HISS predicts that orthorhombic Zn$_{2}$Co$_{3}$B$_{2}$ [Cmmm, no. 65] ((100)-layered antiferromagnetic order) (remark: doubtful: the cell isn't fully relaxed) has a magnetic moment of 0.0 μB/atom. HSE06 gives rhombohedral ZnCuPdLa [R3m, no. 160] ((0001) plane strained biaxially by -0.5%) a density of states within about 0.2 eV of the Fermi level of 0.472 states/eV per atom, a mean Fermi velocity of 5.961 10⁵ m/s, an energy relative to the unstrained cell of 0.561 meV/atom and a mean in-plane stress, positive in tension of -0.762 GPa. PET-MAD-S 1.6 (machine-learned potential) gives hexagonal Al$_{3}$Ga$_{2}$PdZn$_{3}$ [P$\bar{6}$2m, no. 189] a lowest optical phonon at the zone centre (negative if imaginary) of 64.15 cm⁻¹. rVV10 predicts that rhombohedral C$_{3}$I$_{3}$N$_{3}$ [R$\bar{3}$c, no. 167] (remark: doubtful) has a hole mass (harmonic mean over directions) of 1.378 m_e. r2SCAN+rVV10 predicts that rhombohedral Bi$_{3}$PTe$_{6}$ [R3m, no. 160] has a density of 7.265 g/cm³, a mean distance to the nearest neighbour of 3.015 Å, a lattice constant a of 4.278 Å, a lattice constant c of 61.59 Å and a mean distance from the P site to its 6 nearest neighbours of 2.896 Å. PET-MAD-S 1.6 (machine-learned potential) gives orthorhombic Cu$_{3}$TaTi$_{2}$ [Cmmm, no. 65] (remark: without LO-TO splitting) a highest zone-center phonon of 237 cm-1. PBEsol gives orthorhombic Hf$_{3}$Pb$_{2}$CaO$_{9}$ [Cmmm, no. 65] (under 4.5 GPa pressure) an electron effective mass of 0.55 m_e. r2SCAN predicts that Na2CuBr4 [Cmmm] has a calculated band gap of 0.0 eV. PBEsol gives rhombohedral Ni$_{3}$Mn$_{3}$Fe [R3m, no. 160] (uniaxial strain ε = +0.8% along [0001]) a volume of 10 Å³/atom. PET-OMAD-S (machine-learned potential) predicts that trigonal W$_{5}$Ti$_{4}$ [P$\bar{3}$m1, no. 164] ((10$\bar{1}$0) plane strained biaxially by -2%) has an energy relative to the unstrained cell of 7.890 meV/atom and a mean in-plane stress, positive in tension of -4.159 GPa. r2SCAN gives Rb2GeBr2I2 [I4/mmm] (+2% biaxial strain in the (001) plane) a volume of 41 Å³/atom. PBEsol+DMFT gives wurtzstannite MnCu$_{2}$GeSe$_{4}$ a calculated band gap of 0.7 eV. Experimentally, MnCu2GeSe4 (Pmn21) has a band gap of 1.48 eV.